First-principles data

Rh2ZnSn4 in R-3m, Ga substituting for Zn, 1 in 4 by PBEsol => D(E) averaged from about 0.4 eV below to about 0.4 eV above EF 0.436 states/eV per atom
AuGeP₂(110) in I4̄2d, 3.9 Å thick film by optB88-vdW => D(E) averaged from about 0.2 eV below to about 0.2 eV above EF 0.722 states/eV per atom
MgMoF₆ in C2/m, atomically thin sheet, 2 layers thick by vdW-DF-C09 => theoretical bandgap 0.00 eV
TaRh₆Pt₅ in Cmmm by mBEEF => D(E) averaged from about 0.4 eV below to about 0.4 eV above EF 1.067 states/eV per atom
Zr₂Ti₃C₅ in Immm by r2SCAN => theoretical bandgap 0.00 eV
Mn4Fe2PtNi3 in P4mm, (110) surface, 6.0 Å film by PBEsol (remark: doubtful: the cells may be in different spin or electronic states, so their differences needn't come from the stated change) => surface formation energy 2.33 J/m2
TiTaW in P3m1, Mo_Ta, site fraction 1/9 by r2SCAN => substitution energy E_sub -0.24 eV
Y4ZnAl3 in P4/mmm by HSE06 => E_f -0.48 eV atom⁻¹
Zr4Ag4Si5Ge3 in I-42m by PBEsol => E_f -0.45 eV atom⁻¹
K₅AuI₄(001) in I4/mmm, 17.3 Å thick film by LDA (remark: doubtful: it includes the strain energy of another functional's geometry) => surface formation energy 0.16 J/m2
Ti3Sb in Pm-3n, Sn substituting for Sb, 1 in 8 by r²SCAN+rVV10 => D(E) averaged from about 0.4 eV below to about 0.4 eV above EF 1.399 states/eV per atom
CuGa2Te4 in I-42m, (101) surface, 10.3 Å film by PBEsol => workfunction 5.05 eV
Mn2AlSi in I4/mmm, (100) surface, 5.6 Å film by SOGGA => D(E) averaged from about 0.2 eV below to about 0.2 eV above EF 0.625 states/eV per atom, spin polarization around the Fermi energy -15.57 %, maximum local spin moment 3.202 Bohr magnetons
W2Mo3S2Se8, Ta substituting for W (next to 6 Se) in a sheet, 25% Ta by mTASK => workfunction 5.30 eV
Hf₂CuSi₄(001) in Cmcm, 5.5 Å thick film by HISS => workfunction 4.43 eV
Zn₆InGa₈(0001) in R3̄, 9.4 Å thick film by PBEsol => workfunction 4.10 eV
Sr₄RuFe₃O₁₂ in P4/mmm, Ru_Fe⁰ (site 1 of 3), 40-site supercell by optPBE-vdW => maximum local spin moment 3.219 Bohr magnetons
BaSrSi4 in P2/m by PET-MAD-S 1.6 (machine-learned potential) => average volume per atom 24.5 Å³/atom
LiO in P4₂/mnm by LAK => theoretical largest spacing between adjacent energy levels near the Fermi level 4.114 eV, theoretical HOMO-LUMO energy gap ΔEHL 4.114 eV [measured: LiO (P63/mmc): optical gap = 3.0 eV (powder, 295 K, UV/Vis diffuse reflectance)]
MnFe₃Ni₂(001) in C2/m, 15.6 Å thick film by r2SCAN (remark: doubtful) => workfunction 4.58 eV
LaAgAl₄Ge₂ in R3̄m, Ge_Al⁰ (4-fold site), 32-site supercell by HSE06 => D(E) averaged from about 0.4 eV below to about 0.4 eV above EF 0.243 states/eV per atom
Pt₂S₃Se in Pm by r²SCAN+D3(BJ) => unit cell dimension a 5.145 Å, length of lattice vector b 3.592 Å, c lattice constant 6.224 Å
Sn3Se4 in C2/m, (110) surface, 7.6 Å film by r2SCAN => surface formation energy 0.24 J/m2
SrCa₂Zn₂Si₂(112̄0) in R3̄m, 8.3 Å thick film by PBEsol => workfunction 3.22 eV